When ordered NiSi<sub>0.25</sub>Ge<sub>0.75</sub> [Pm, #6] ((001) biaxial strain, ε = +1%) is calculated with DFT-PBE, the lattice constant a is 5.412 Å, the lattice constant b is 3.471 Å, the lattice constant c is 5.749 Å, the density is 7.392 g/cm³, the mean distance to the nearest neighbour is 2.346 Å and the shortest distance from Ge to its first shell of neighbours is 2.354 Å.
When CdHgSSe [Pmm2, #25] is calculated with DFT (LDA), the volume is 26.2 Å³ per atom.
We ran PET-MAD-S 1.6 (machine-learned potential) on rock-salt indium(III) arsenide and found that its shear modulus (Hill average) is 30.33 GPa, its Young's modulus (Hill average) is 78.17 GPa, its energy relative to the zinc blende structure is 237.0 meV/atom, its Poisson's ratio (Hill average) is 0.289, its longitudinal speed of sound in a polycrystal is 3.860 km/s and its transverse speed of sound in a polycrystal is 2.103 km/s. Experiment gives InAs (F-43m) a shear modulus of 28 GPa, a Young's modulus of 76 GPa (polycrystal), a Poisson's ratio of 0.3, a longitudinal speed of sound of 4.35 km/s and a transverse speed of sound of 2.35 km/s.
We ran PBE+D4 on SrMgO2 [Pnma] (remark: doubtful) and found that its hole mass (harmonic mean over directions) is 1.652 m_e.
When RbScTa2O6 [I-42m] is calculated with MACE-MPA-0 (machine-learned potential) (remark: without LO-TO splitting), the highest zone-center phonon frequency is 702 cm⁻¹.
When Fe<sub>3</sub>CoPdNi intermetallic [P4mm, #99] is calculated with DFT (LDA), the volume is 11.4 Å³ per atom.
We ran DFT (LDA) on TiOH<sub>2</sub> [P4/mmm, #123] and found that its density of states within about 0.2 eV of the Fermi level is 0.050 states/eV per atom.
We ran GW (G0W0@PBE) on zinc-blende aluminium phosphide (+2% biaxial (001) strain at constant perpendicular cell length) and found that its calculated smallest direct gap is 3.783 eV. As measured, unstrained AlP (F-43m) has a smallest direct gap of 3.62 eV (experimental value from Madelung's handbook).
We ran DFT (LDA) on MnO<sub>2</sub> (manganese(IV) oxide) [P4<sub>2</sub>nm, #102] (under 12 GPa) and found that its largest spin moment on one atom is 2.577 μB. Experimentally, MnO2 (P42/mnm) at ambient pressure has an ordered moment of 2.34 μB (for Mn).
We ran DFT (r2SCAN) on ZrTiSn2 [Pmn21] and found that its density of states within about 0.2 eV of the Fermi level is 0.371 states/eV per atom.
When HfTiNbN<sub>3</sub> (hafnium titanium niobium nitride) [P-3m1, #164] (uniaxial [0001] strain of +1.5%) is calculated with DFT-PBEsol, the volume is 10.4 Å³ per atom.
We ran DFT (LDA) on MnZn<sub>3</sub> intermetallic [Pm-3m, #221] (remark: not the ground state; doubtful: differences from other cells or methods may come from unequal k-meshes, smearings or other settings) and found that its shear modulus (Hill average) is 63.61 GPa, its Young's modulus (Hill average) is 162.1 GPa, its elastic constant C11 is 172.5 GPa, its elastic constant C12 is 93.14 GPa and its elastic constant C44 is 87.25 GPa.
When PdAu intermetallic [R-3m, #166] is calculated with DFT-PBEsol, the volume is 15.7 Å³ per atom.
We ran SCC-DFTB (tight binding) on hexagonal diamond (carbon) (+2% biaxial (0001) strain at constant perpendicular cell length) and found that its lowest optical phonon at the zone centre (negative if imaginary) is 565.2 cm⁻¹.
When ordered W<sub>0.5</sub>Mo<sub>0.5</sub>N [P3m1, #156] ((11-20) biaxial strain, ε = +1.5%) is calculated with SevenNet-0 (machine-learned potential), the volume is 12.1 Å³ per atom.
We ran DFT (r2SCAN) on scheelite-type AgTcO4 [I41/a] (+3% uniaxial strain along [001]) and found that its lattice constant a is 5.230 Å, its lattice constant c is 11.94 Å, its density is 5.487 g/cm³, its mean distance to the nearest neighbour is 1.860 Å and its mean transverse strain is -1.178 %. In experiments on unstrained AgTcO4 (scheelite, I41/a), a = 5.319, c = 11.875 Å (X-ray diffraction).